compound  space group  case  measured  method  remark  result
orthorhombic HfZrAl6  Cmcm  -  -  MACE-MPA-0 (machine-learned potential)  -  bulk modulus 119 GPa
C54 TiSi2  Fddd  (100) face, 6.0 Å film  TiSi2 (Fddd): work function = 3.95 eV  DFT-PBE  -  E_vac − EF 3.99 eV
trigonal MgZnSSe  P3m1  (11-20) face, 12.1 Å film  -  revPBE+D3(BJ)  -  ionization potential 5.96 eV
orthorhombic SrZrO3  Pnma  (001) face, 8.6 Å film  -  MACE-MPA-0 (machine-learned potential)  -  specific surface energy 1.08 J m⁻²
cubic GaAl3N4  P-43m  C-for-N substitution (C_N), 1 in 16  -  PBEsol+D3(BJ)  doubtful: it includes the strain energy of another functional's geometry  ΔE_sub 4.94 eV
ZrO2  Ccce  under +1.5% of biaxial strain in the (110) plane  -  DFT-PBE  -  cell parameter a 5.089 Å; cell length b 5.200 Å; lattice constant c 5.360 Å
monoclinic In2Ga2AlP5  Cm  (010) face, 7.9 Å film  -  DFT-PBEsol  -  ionization potential 5.40 eV
eta2-AlCu  C2/m  -  -  DFT-PBEsol  -  density of states within about 0.4 eV of the Fermi energy 0.212 states/eV per atom
rhombohedral BiSbSeTe2  R3m  nanosheet, 3 layers  -  optB88-vdW  -  calculated band-gap energy 0.39 eV
Mg3Au  P63/mmc  (0001) surface, 8.6 Å film  -  LDA+SOC  -  E_vac − EF 3.37 eV
Zr2CS MAX phase  -  neutral C-on-S antisite defect (C_S), 32-atom cell  -  DFT (r2SCAN)  -  mean outward relaxation of the nearest neighbours around the defect -0.154 Å; max. displacement of host atoms 0.155 Å
β-Ge3N4  P63/m  (0001) face, 7.8 Å film  -  DFT-PBE  -  electron affinity (EA) 5.23 eV
orthorhombic TiGeSi  Fdd2  (100) face, 4.9 Å film  -  BLYP  -  E_vac − EF 4.31 eV
orthorhombic Ga2AlAsSb2  Imm2  (010) face, 8.6 Å film  -  PET-MAD-S 1.6+D3(BJ) (machine-learned potential)  -  specific surface energy 0.74 J m⁻²
rhombohedral ZnSiN2  R3m  neutral vacant Si site (Va_Si), 28-atom cell  -  DFT (r2SCAN)  doubtful: the moment doesn't fit the electron count, so bands are partly filled on this k-mesh  total magnetization of the cell 1.265 μ_B; largest local magnetic moment (spin contribution) 0.798 μ_B
cubic Fe3Ge  Pm-3m  -  ordered moment = 2.2 μB (for Fe, by magnetisation measurements)  DFT-PBE  -  density of states within about 0.2 eV of the Fermi energy 0.706 states/eV per atom; electron spin polarization in an energy window around EF -63.06 %; largest local magnetic moment (spin contribution) 2.140 μ_B
tetragonal Sr2TiNbO6  I4/m  Na-for-Sr substitution (Na_Sr), 1 in 6  -  vdW-DF2  -  density of states within about 0.4 eV of the Fermi energy 0.181 states/eV per atom
HfTiN2  P4/mmm  H substituting for N (next to 4 Hf and 2 Ti), under +2% of biaxial strain in the (001) plane, 1 in 16  -  DFT-PBEsol  -  cell parameter a 3.158 Å; lattice constant c 4.337 Å; doped-site bond distance d_avg, averaged over the 6 nearest neighbours 2.234 Å; change in average atomic volume -0.021 %
triclinic Sn3Se4S2  P-1  nanosheet, 1 layer  -  r²SCAN+D3(BJ)  -  ionization potential 6.54 eV
orthorhombic ZrTiSi4  Amm2  (010) face, 7.2 Å film  -  DFT-PBE  doubtful: it includes the strain energy of another functional's geometry  specific surface energy 1.92 J m⁻²
rhombohedral CdHgSTe  R3m  -  -  PW91  -  calculated band-gap energy 0.00 eV
rhombohedral BiFeO3  R3c  neutral Bi vacancy, 30-atom cell, from the pure elements  -  optB88-vdW  doubtful: it includes the strain energy of another functional's geometry  energy of formation 3.69 eV
TiS3  P21/m  -  band gap = 1.3 eV  hybrid DFT (HSE06)  -  calculated minimum direct band gap 1.116 eV
rutile TiO2  P42/mnm  (101) surface, 5.0 Å film  TiO2 (P42/mnm): ionisation energy = 8 eV ((110) face)  DFT (LDA)  -  ionization potential 7.29 eV